First-principles data

## ordered Ga1.5Al0.5O3 (Cm)
GLLB-SC results
conduction-band effective mass: 0.32 m_e

## face-centered cubic Pt
DFT-PBEsol results
N(E) within ~0.2 eV of E_F: 1.791 states/eV per atom
mean Fermi speed: 4.367 10⁵ m/s
arithmetic mean of the Voigt and Reuss shear moduli: 66.02 GPa
E_VRH: 184.1 GPa
C44: 78.12 GPa
polycrystalline transverse sound velocity: 1.750 km/s
observed: shear modulus = 60.9 GPa (fcc, 298 K, annealed), Young's modulus = 168 GPa (fcc), C44 = 77 GPa (extrapolated to 0 K), transverse speed of sound = 1690 m/s (fcc)

## ZnIn2GeO6 (P-6m2), at 16 GPa
DFT-PBE results
V/N: 11 Å³ per atom

## CdSSe2Zn2 (P3m1), at 0.5 GPa
vdW-DF-cx results
theoretical bandgap energy: 1.1 eV

## Ca2O6TiV (P4/mmm)
DFT-r2SCAN results
remark: doubtful: it includes the strain energy of another functional's geometry
formation energy per atom: -3.2 eV per atom

## CoAuSi2 (Pmn21), -3.6% uniaxial strain along [100]
DFT-PBEsol results
N(E) within ~0.2 eV of E_F: 0.376 states/eV per atom

## GeSbScSe5Sn (P3m1)
rVV10 results
length of lattice vector a: 4.074 Å
lattice constant c: 16.43 Å
ρ: 5.296 g/cc
mean nearest-neighbour (NN) spacing: 2.818 Å
shortest Ge–X distance (X in the first shell): 2.807 Å
largest Ge–ligand distance in the first coordination shell: 2.967 Å

## NbO10Ta2V (Pm), -0.8% biaxial strain in the (001) plane
DFT-PBE results
V/N: 14 Å³ per atom

## wurtzite CuI, +2% uniaxial strain along [0001]
DFT-PBE results
V/N: 28 Å³ per atom
observed: unstrained CuI (P63mc): volume = 28.51 Å³/atom (diffraction)

## HfZrO4 (Pmmn), +0.8% biaxial strain in the (001) plane
DFT-PBE results
strain energy: 2.231 meV/atom
direction-averaged in-plane stress σ_ip (positive for tension): 4.273 GPa

## cubic F2Sr, +1% biaxial strain in the (110) plane
DFT-PBE results
static k value: 8
observed: unstrained F2Sr (Fm-3m): static permittivity = 6.45 (single crystal, 300 K, at 8.5 GHz)

## Ba2FeNbO6 (P4/mmm)
LDA+U results
remark: not the ground state
theoretical bandgap energy: 0.0 eV

## BaCaO6Ti2 (I-42m)
HSE03 results
theoretical bandgap energy: 3.3 eV

## GaSe, sheet
DFT-PBE results
CBM depth below vacuum: 4.0 eV

## ordered Sn0.25Si0.75O2 (C2)
revPBE+D3(BJ) results
conduction-band effective mass: 0.82 m_e

## AsCdIZn (P3m1)
PBE+D3(BJ) results
length of lattice vector a: 4.220 Å
lattice constant c: 7.573 Å
ρ: 5.397 g/cc
mean nearest-neighbour (NN) spacing: 2.598 Å